When a neutral vacancy on the Ga sublattice (v_{Ga}) (site 1 of 2) in V₁₂Ga₃Sn (Pmmm) (32 atoms per supercell) is calculated with DFT-PBEsol, the DOS within ~0.4 eV of E_F is 1.331 states/eV per atom.
When neutral Cl on the Li site (Cl_{Li}) in ordered Rb₀.₅Li₀.₅Cl (Cmcm) (48 atoms per supercell) is calculated with evGW@r2SCAN, the computed gap between the highest occupied and lowest unoccupied levels is 6.241 eV.
When the (101̄0) facet of BaAu₅ (P6/mmm) (film thickness 16.0 Å) is calculated with rev-vdW-DF2 (remark: doubtful: it includes the strain energy of another functional's geometry), the surface energy γ is 1.07 J/m2.
When a vanadium atom occupying a Cu lattice site in CuSiO₃ (Pmma) (25% V doping) is calculated with M05 (remark: not the ground state; doubtful), the computed maximum bandgap in the neighbourhood of the Fermi energy is 1.474 eV. Measurements on undoped CuSiO3 (dehydrated dioptase, R-3) find a band gap of 3.52 eV (powder, 300 K, UV-VIS reflectance).
When the (0001) facet of C40 TiSi₂ (film thickness 10.9 Å) is calculated with DFT (r2SCAN), the surface energy γ is 1.88 J/m2.
We ran PET-OMat-S (machine-learned potential) on RhPt₄Pd₇ (P3̄m1) and found that its elastic tensor component C44 is 37.73 GPa and its polycrystalline Poisson's ratio ν (Hill average) is 0.380.
We ran DFT (r2SCAN) on Tl substituting for Al (site 2 of 3) in Y2MnPt3Al4 (C222) (1 in 12) and found that its substitutional energy is 2.11 eV.
We ran SevenNet-0 (machine-learned potential) on the (001) facet of Hf₄NO (P2₁/c) (film thickness 14.0 Å) and found that its surface energy γ is 1.78 J/m2.
We ran DD-PBE0 on neutral Cu on the In site (Cu_{In}) in Cu₂InAlO₄ (Pmma) (32 atoms per supercell) and found that its computed gap between the highest occupied and lowest unoccupied levels is 0.000 eV.
When La₂Pt₄Al₃Sn (P4̄m2) is calculated with SevenNet-0 (machine-learned potential), the formation energy is -1.06 eV/atom.
When the (101̄1) facet of hexagonal ZrO (film thickness 10.4 Å) is calculated with DFT-PBEsol, the DOS within ~0.2 eV of E_F is 0.270 states/eV per atom.
We ran GW (G₀W₀@r2SCAN) on Sc₂Se₂Te (Immm) and found that its computed energy gap is 1.56 eV.